InAg2K2 [Immm, #71] by DFT (r2SCAN) → average volume per atom 31.1 Å3/atom
SrNb2O6 (strontium metaniobate) [P21/c, #14] by DFT (r2SCAN) → average volume per atom 13.3 Å3/atom [measured: volume = 13.18 Å³/atom (diffraction)]